Mn₂MgSr₂P₂O₂ in P3̄m1; r²SCAN; energy of formation: -1.6 eV/atom
YScZrO5 in P-1; r²SCAN; energy of formation: -3.8 eV/atom
ZnY₂GeO₆ in Pna2₁; r²SCAN; energy of formation: -2.8 eV/atom
CoMo₃P₄ in P6₃/mmc; r2SCAN+rVV10; energy of formation: -0.7 eV/atom
TiAuO₃ in Cmmm; HSE; energy of formation: -1.8 eV/atom
Au₅SbS₄ in Cm; r2SCAN+rVV10; energy of formation: -0.1 eV/atom
Cr6B in Cmcm; r²SCAN; energy of formation: -0.1 eV/atom
CuNi₃Co₃ in P2/m; r²SCAN; energy of formation: 0.0 eV/atom
Ti4CO2 in R-3m; r2SCAN+rVV10; energy of formation: -2.0 eV/atom
Mn3IrC in Pm-3m; r²SCAN; energy of formation: -0.2 eV/atom
Al₂Be₇CoFe₂ in R3̄m; r²SCAN; energy of formation: -0.2 eV/atom
Lu3Co2Si3 in Cmcm; r²SCAN; energy of formation: -0.8 eV/atom
CdIrFe₃ in C2/m; r²SCAN; energy of formation: -0.1 eV/atom
Sb2SiTe5 in P1; r2SCAN+rVV10; energy of formation: -0.1 eV/atom
Nb₃YC₃ in Cm; GGA-PBEsol; energy of formation: -0.6 eV/atom
Rh₃AlO₆ in R3; r²SCAN; energy of formation: -1.5 eV/atom
TiSe₂ in R3̄m; r2SCAN+rVV10; energy of formation: -1.3 eV/atom
Ag₄Se in Pmn2₁; r2SCAN+rVV10; energy of formation: -0.1 eV/atom
NiTl₂F₆ in P4₂/mmc; HSE; energy of formation: -2.0 eV/atom
tetragonal SiS₂ in I4̄2d; r²SCAN; energy of formation: -0.7 eV/atom; vs experiment: SiS2 (Ibam): formation enthalpy -250 kJ/mol (298 K, thermochemical tables)
Nb₂₀Mn₂O₁₇ in I4/mmm; r²SCAN; energy of formation: -1.9 eV/atom
Bi2O3 in R3; r²SCAN; energy of formation: -1.1 eV/atom; vs experiment: Bi2O3 (P21/c): formation enthalpy -573.9 kJ/mol, or -1.19 eV/atom
Nb₄Si in P4bm; r²SCAN; energy of formation: -0.3 eV/atom
ZrO₇N₂ in R3̄; r2SCAN+rVV10; energy of formation: -1.3 eV/atom